With r²SCAN, we obtain for ZrCoPdZn (space group F-43m, #216) a volume of 15.3 Å³/atom.
Calculations on NaAg3VSe4 (space group P-43m) with r2SCAN+rVV10 yield a volume of 26.3 Å³/atom.
Calculations on BaPb2MnCl8 (space group P2/m, #10) with r2SCAN+U+rVV10 yield a volume of 30.0 Å³/atom.
With r2SCAN+rVV10, we obtain for LiSr2PaS5 (space group Cmc21) a volume of 24.0 Å³/atom.
With r2SCAN+rVV10, we obtain for CsPaCl5 (space group C2/c) a volume of 32.5 Å³/atom.
Calculations on BeIn2Po4 (space group I-4, #82) with r2SCAN+rVV10 yield a volume of 34.3 Å³/atom.
With r2SCAN+rVV10, we obtain for CuCrP2S6 (space group P21/c) a volume of 19.7 Å³/atom. Measurements on CuCrP2S6 (Pc) find a volume of 19.53 Å³/atom (diffraction).
With r²SCAN, we obtain for Ba2PdAg3Sn4 (space group P-4m2, #115) a volume of 26.3 Å³/atom.
Calculations on C12H20AuF6N4Sb (space group P-1, #2) with r2SCAN+rVV10 yield a volume of 9.5 Å³/atom. Measurements on it find a volume of 10.53 Å³/atom (200 K, diffraction).
With r²SCAN, we obtain for La3Pa2UN6 (space group C2/m, #12) a volume of 16.6 Å³/atom.
Calculations on Ba2AlGe (space group Amm2, #38) with r²SCAN yield a volume of 35.2 Å³/atom.
With r2SCAN+rVV10, we obtain for hexagonal Na3Sb (space group P63/mmc, #194) a volume of 28.8 Å³/atom. In the lab, Na3Sb (P63/mmc) shows a volume of 29.48 Å³/atom (diffraction).